PrNiSi [P4/nmm, no. 129] | SevenNet-0 (machine-learned potential) | atomic volume 19 Å^3/atom
Zn5Se4Te [P3m1] | PBEsol | atomic volume 24 Å^3/atom
Rh7Ag [Fm-3m], -1.2% biaxial strain in the (001) plane | GFN1-xTB (tight binding) | atomic volume 15 Å^3/atom
Sc4GaC2Pb [P-6m2, no. 187] | HSE06 | atomic volume 18 Å^3/atom
LiLuS2 [R-3m, no. 166], (0001) in-plane biaxial strain of -4.5% | r2SCAN | atomic volume 18 Å^3/atom
AuInSnTe4 [I-4, no. 82] | HSE06 | atomic volume 34 Å^3/atom
HfZr3Ti3Al [P3m1, no. 156] | PET-OMAD-S (machine-learned potential) | atomic volume 19 Å^3/atom
Ru2PtAl3 [P4/mmm, no. 123], under an applied pressure of 10 GPa | r2SCAN | atomic volume 13 Å^3/atom
Hf3Nb3Pt2 [Pmm2], -1.5% uniaxial strain along [010] | HSE06 | atomic volume 18 Å^3/atom
Cs2WBr4I2 [I4/mmm, no. 139] | PBEsol | atomic volume 35 Å^3/atom
Be2SnPbAs4 [I-4, no. 82], under an applied pressure of 2 GPa | HSE06 | atomic volume 22 Å^3/atom
FeNi4Cu2 [C2/m, no. 12] | HSE12s (remark: doubtful: it relaxed to a cell whose proportions differ from the given one's by over 8%) | atomic volume 13 Å^3/atom
GeClF3 [Cmc2_1, no. 36], under an applied pressure of 3 GPa | LDA | atomic volume 14 Å^3/atom
Co4Zn3Sn [I4/mmm] | r²SCAN+rVV10 | atomic volume 12 Å^3/atom
NbHfCN [R3m, no. 160] | PBEsol | atomic volume 11 Å^3/atom
MnPdPt2Ni2 [P2/m, no. 10] | PET-OMat-S (machine-learned potential) | atomic volume 14 Å^3/atom
NbMoAl6 [P4/mmm, no. 123], -1.5% axial strain in the [001] direction | optB88-vdW | atomic volume 15 Å^3/atom
Ti2FeCo9 [P4/mmm, no. 123] | PBEsol | atomic volume 11 Å^3/atom
ZrTaRu2 [P4/mmm], +1.2% uniaxial strain along [100] | r²SCAN+D3(BJ)-ATM | atomic volume 16 Å^3/atom
VCrIr6 [P4/mmm, no. 123] | PBEsol | atomic volume 14 Å^3/atom
La2ScInN [P4/mmm] | r2SCAN | atomic volume 24 Å^3/atom
C4Cl4S3 [P-1, no. 2] | r²SCAN+D3(BJ) | atomic volume 21 Å^3/atom [expt.: volume 21.18 Å³/atom (180 K, diffraction)]
ThCr2Si2-type SmCo2P2, -1.6% axial strain in the [001] direction | SevenNet-0 (machine-learned potential) | atomic volume 14 Å^3/atom
Bi2O2S [Pnnm, no. 58], under an applied pressure of 6 GPa | PET-OMat-S (machine-learned potential) | atomic volume 17 Å^3/atom
Hf2TiMo9 [Immm] | HSE06 | atomic volume 16 Å^3/atom
Mn2RhAuSb2 [P-4m2] | LDA | atomic volume 19 Å^3/atom
W6Mo3Cr3C7N5 [P1, no. 1], (001) in-plane biaxial strain of -0.5% | MACE-MPA-0 (machine-learned potential) | atomic volume 10 Å^3/atom
IrYF6 [R-3, no. 148] | HSE06 | atomic volume 17 Å^3/atom
Ni2AuCuIn2 [P3m1, no. 156] | PBEsol | atomic volume 15 Å^3/atom
HgTe [P6_3/mmc, no. 194] | SevenNet-0 (machine-learned potential) | atomic volume 35 Å^3/atom [expt.: HgTe (F-43m): volume 33.50 Å³/atom (diffraction)]
3R-MoSe2, +1% axial strain in the [0001] direction | HSE06+D3 | atomic volume 20 Å^3/atom
Zr2IrNi3Si4 [P-4m2, no. 115] | r2SCAN | atomic volume 14 Å^3/atom